First-principles data

At the PBEsol level, fergusonite dysprosium niobate shows a smallest interatomic separation of 1.856 angstrom.
According to LC-ωPBE, O-site H (3-fold site) in orthorhombic copper germanate in #51 (1 in 18) (remark: not the ground state; doubtful) has a calculated maximum gap around the Fermi energy of 5.524 eV. Experiment gives undoped CuGeO3 (Pmma) an optical gap of 3.5 eV (roughly, at an unstated temperature, from the absorption edge).
According to PBE0, SnCa4GeTe6 in #12 (remark: doubtful: the cell and its end members may not have kept one structure) has a formation energy referenced to the Immm phases of Ca2SnTe3 and Ca2GeTe3 of 0.597 meV/atom.
According to HSE06, Fe-site Pt in FeBe12 in #139 (1 in 4) has a substitution energy E_sub of -2.7 eV.
According to LDA, the (100) surface of Y2Sb in P4/nmm (8.8 Å film) (remark: doubtful: it includes the strain energy of another functional's geometry) has a surface formation energy of 1.2 J/m2.
At the LDA level, Ti-site In in Ti2ZrTe6 in #162 (1 in 6) shows a N(E) within ~0.4 eV of EF of 0.511 states/eV per atom.
According to PBEsol, a film, in (11-20) orientation, of Al4Ni2RhIr (about 8 Å thick ({110} on the underlying cubic axes), with Ag for the outermost Al) has a N(E) within ~0.2 eV of EF of 0.654 states/eV per atom.
According to PBEsol, NiRu2 in #63 has a N(E) within ~0.2 eV of EF of 1.113 states/eV per atom, a Voigt–Reuss–Hill shear modulus of 129.3 GPa, a Hill-averaged Young's modulus of 340.9 GPa, a ν (Hill average) of 0.318, a polycrystalline longitudinal sound velocity of 6.444 km/s and a transverse elastic wave velocity in the polycrystal of 3.328 km/s.
According to HSE06, a neutral Ga self-interstitial in GaIn2Mg6 in #189 (27-atom cell) has a N(E) within ~0.4 eV of EF of 0.277 states/eV per atom.
According to HSE06, a neutral Os-on-Sb antisite in NbOsSb in F-43m (24-atom cell) (remark: doubtful: the moment doesn't fit the electron count, so bands are partly filled on this k-mesh) has a calculated ε(lowest unoccupied) − ε(highest occupied) of 0.000 eV, a total magnetization of the cell of 1.25 μB and a maximum local spin moment of 0.709 μB.
At the TM level, HfV8Mo3 in P3m1 shows a N(E) within ~0.4 eV of EF of 0.811 states/eV per atom.
At the HSE06 level, a neutral Zn vacancy (site 3 of 3) in Sr2Pd4Zn5 in Fmmm (33-atom cell, from the pure elements) (remark: doubtful: it includes the strain energy of another functional's geometry) shows a formation enthalpy of 1.2 eV.
According to MS-PBEl, the (10-11) face of Mg3Ca in #194 (11.8 Å film) has an E_vac − EF of 3.4 eV.
At the PBEsol level, a neutral Mn monovacancy in MnRb2Cl5Br in #107 (36-atom cell, from the pure elements) shows a formation enthalpy of 4.9 eV.
At the HSE06 level, the (11-20) face of MoZnF6 in #148 (13.0 Å film) (remark: doubtful: it includes the strain energy of another functional's geometry) shows a surface formation energy of 0.5 J/m2.
At the r2SCAN level, Ga-site Mo in wurtzite gallium nitride in #186 (1 in 18) shows an a-axis length of 3.206 angstrom, a unit-cell edge length c of 5.203 angstrom, a mean dopant-site bond length (CN = 4) of 2.022 angstrom and a volume change per atom of 1.806 %.
At the optB88-vdW level, neutral antisite Fe on the Pt sublattice in PtFe2 in #227 (24-atom cell) shows a N(E) within ~0.4 eV of EF of 0.946 states/eV per atom, a spin polarization ratio near the Fermi energy of -8.08 %, a total magnetization of the cell of 42.25 μB and a maximum local spin moment of 2.815 μB.
According to PBEsol, the (110) face of InCuCoSc in #216 (6.6 Å film) has a surface formation energy of 1.5 J/m2.
According to HSE06, a neutral H interstitial in Ti6CoGa2 in P-62m (27-atom cell, from the pure elements) (remark: doubtful: it includes the strain energy of another functional's geometry) has a formation enthalpy of -0.8 eV.
According to HISS, Al-site Zn (site 1 of 2) in Al3Sc9O2 in #164 (1 in 6) has a N(E) within ~0.4 eV of EF of 0.720 states/eV per atom.
At the PBEsol level, the (101) face of Fe3B2 in #127 (7.5 Å film) shows an average nearest-neighbour interatomic distance of 1.974 angstrom, an extent of the slab's atomic coordinates along the surface normal of 6.741 angstrom and a smallest interatomic separation of 1.778 angstrom.
According to r2SCAN+SOC, the (101) face of ZnAu2Mg3 in #123 (9.4 Å film) has an E_vac − EF of 3.9 eV.
At the MACE-MPA-0 (machine-learned potential) level, a neutral Rh-on-Mn antisite in a sheet of RhMn3Te8 (36-atom cell, from the pure elements) shows a formation enthalpy of -0.2 eV.
At the LDA level, the (11-20) surface of SnGe4S2Te3 in R3m (8.1 Å film) shows a conduction band minimum below the vacuum level of 4.1 eV.